DFT results

Ba2AgO2Br in R-3m by r²SCAN+rVV10 => bulk elastic modulus 48 GPa
Cu26Pb in Fm-3m by DFT-r2SCAN => bulk elastic modulus 151 GPa
PtCu26 in Fm-3m by DFT-r2SCAN => bulk elastic modulus 167 GPa
Au2HfAl in Fm-3m by r²SCAN+rVV10 => bulk elastic modulus 164 GPa
Zn16TeS15 in I-43m by DFT-r2SCAN => bulk elastic modulus 76 GPa
Zn16AsS15 in I-43m by DFT-r2SCAN => bulk elastic modulus 77 GPa
monoclinic gallium sesquioxide by DFT-r2SCAN => bulk elastic modulus 182 GPa [experimental value: bulk modulus 182.6 GPa (single crystal, resonant ultrasound spectroscopy)]
Heusler ScAu2Al by DFT-r2SCAN => bulk elastic modulus 129 GPa
LiSn3 in I4/mmm by r²SCAN+rVV10 => bulk elastic modulus 48 GPa
TaCu26 in Fm-3m by DFT-r2SCAN => bulk elastic modulus 164 GPa